First-principles data

rhombohedral RuCoSi₄ [R-3m, No. 166]; PET-OMat-S (machine-learned potential); mean atomic volume: 14.0 Å³ per atom
BaSrHf2O6 [P4/mmm], +1% biaxial strain in the (001) plane; HSE06@PBE; computed direct band gap: 5.612 eV
orthorhombic Co₂Al₁₃Ge [Amm2, No. 38]; LAK; N(E) within ~0.4 eV of EF: 0.451 states/eV per atom
monoclinic HfZrTi₄N₆ [C2/m, No. 12], +1.6% uniaxial strain along [001]; r²SCAN; mean atomic volume: 10.4 Å³ per atom
WC-type VN; GGA-PBE; mean atomic volume: 8.6 Å³ per atom; vs measured: VN (Fm-3m): volume = 8.79 Å³/atom (diffraction)
orthorhombic CsCuO₂ [Cmcm, No. 63], +0.75% biaxial strain in the (001) plane; TPSS; computed direct band gap: 1.378 eV
hexagonal ReVS₄ [P-6m2, No. 187]; MACE-MPA-0 (machine-learned potential) (remark: doubtful: it includes the strain energy of another functional's geometry); formation energy per atom: -0.53 eV per atom
Ti5V3Si8 [Cmmm]; DFT-LDA; N(E) within ~0.4 eV of EF: 0.707 states/eV per atom
SnCuO2 [P4mm]; DFT-LDA; electronic density of states at the Fermi level N(EF): 0.312 states/eV per atom; ⟨vF⟩: 4.108 10⁵ m/s; isotropic shear modulus μ (Hill approximation): 15.03 GPa; Hill Young's modulus EH: 40.09 GPa; C11: 152.3 GPa; C12: 100.7 GPa
orthorhombic perovskite SrZrO₃ [Pnma, No. 62]; MACE-MPA-0+D3(BJ) (machine-learned potential); mean atomic volume: 14.1 Å³ per atom; vs measured: volume = 13.79 Å³/atom (diffraction)
Hf₆S₁₀TeSe, 2D sheet; GGA-PBE; computed energy gap: 0.68 eV
hexagonal Cr₄AlSnC₂ [P-6m2, No. 187]; PBE+D2; N(E) within ~0.2 eV of EF: 0.913 states/eV per atom; spin polarisation near the Fermi level: -10.28 %; maximum local spin moment: 0.496 Bohr magnetons
TcN [P63/mmc], +2.4% biaxial strain in the (0001) plane; GGA-PBE; strain perpendicular to the (0001) plane: -2.142 %
tetragonal ScInN₂ [P4/mmm, No. 123]; r²SCAN; computed energy gap: 1.11 eV
cubic Zr₃Sn [Fm-3m, No. 225], +1.5% uniaxial strain along [111]; SevenNet-0 (machine-learned potential); lowest zone-centre optic mode frequency (negative when imaginary): 103.0 cm^-1
YScMn2O6 [P-3m1]; GGA-PBE; N(E) within ~0.2 eV of EF: 0.127 states/eV per atom; spin polarisation near the Fermi level: 1.08 %; maximum local spin moment: 3.516 Bohr magnetons
MnFe3 [P4/mmm]; DFT-LDA; N(E) within ~0.2 eV of EF: 1.295 states/eV per atom; ⟨vF⟩: 2.311 10⁵ m/s; spin polarisation near the Fermi level: 47.75 %; maximum local spin moment: 2.083 Bohr magnetons
orthorhombic SrAg₂ [Imma, No. 74], +3% biaxial strain in the (001) plane, other dimensions held; GGA-PBE; ⟨dNN⟩: 3.057 angstrom; d_min(Sr–first shell): 3.420 angstrom; longest Sr–neighbour distance in the first coordination sphere: 4.351 angstrom
Zn3SSeTe [P3m1], -0.5% biaxial strain in the (0001) plane; GGA-PBEsol; unit-cell edge length a: 4.008 angstrom; lattice constant c: 9.902 angstrom; volumetric mass density: 5.242 g/cm3; ⟨dNN⟩: 2.407 angstrom; d_min(Te–first shell): 2.546 angstrom; longest Te–neighbour distance in the first coordination sphere: 2.621 angstrom
tetragonal In₂Te₅ [I4/m, No. 87]; MACE-MPA-0 (machine-learned potential) (remark: without LO-TO splitting); highest Γ-point phonon frequency: 174 cm^-1
monoclinic Al₄S₃Se₃ [P2/m, No. 10], +1.5% uniaxial strain along [100], other dimensions held; PBE+D3(BJ); me*: 0.29 m_0
monoclinic Ba₂SiN₂Cl₂ [C2/m, No. 12], at 2 GPa; PET-MAD-S 1.6 (machine-learned potential); mean atomic volume: 25.0 Å³ per atom
Ga2InSbAs2 [P3m1]; GGA-PBEsol; C44: 25.66 GPa; Poisson's ratio (Hill): 0.271; hardness (Vickers, empirical estimate): 4.498 GPa; polycrystalline longitudinal sound velocity: 4.155 km s⁻¹; polycrystalline transverse sound velocity: 2.329 km s⁻¹; Debye temperature (elastic): 258.8 K
Ge₃Si₃P₄As₂, 2D sheet, +4% biaxial strain in its plane; HSE06@PBE (remark: doubtful); ionization energy: 5.90 eV